Computed values

NaCl-type HfC, (001) biaxial strain, ε = +2% / GGA-PBEsol / average volume per atom: 12.6 Å³/atom
AlCu in Pm-3m, P = 8 GPa / optB86b-vdW / average volume per atom: 12.4 Å³/atom [measured: AlCu (C2/m) at ambient pressure: volume 14.03 Å³/atom (diffraction)]
ordered Sc0.6In0.4N in I4/mmm, uniaxially strained by +1.5% along [001] / SevenNet-0 (machine-learned potential) / average volume per atom: 12.2 Å³/atom
Sr2PbTiO6 in I4/m / MACE-MPA-0+D3(BJ) (machine-learned potential) / average volume per atom: 13.4 Å³/atom
Sr2FeTaO6 in P4/mmm, -1.6% uniaxial strain along [100] / GGA-PBEsol (remark: doubtful) / average volume per atom: 12.2 Å³/atom [measured: unstrained Sr2FeTaO6 (P21/c): volume 12.57 Å³/atom (diffraction)]
Ru3Rh in Pm-3m, (110) biaxial strain, ε = +1% / PET-MAD-S 1.6 (machine-learned potential) / average volume per atom: 13.8 Å³/atom
ordered In1.5Al0.5BN3 in Cm / GGA-PBEsol / average volume per atom: 11.0 Å³/atom
Mo5Ag in P2/m, uniaxially strained by +1% along [001] / GGA-PBE / average volume per atom: 16.1 Å³/atom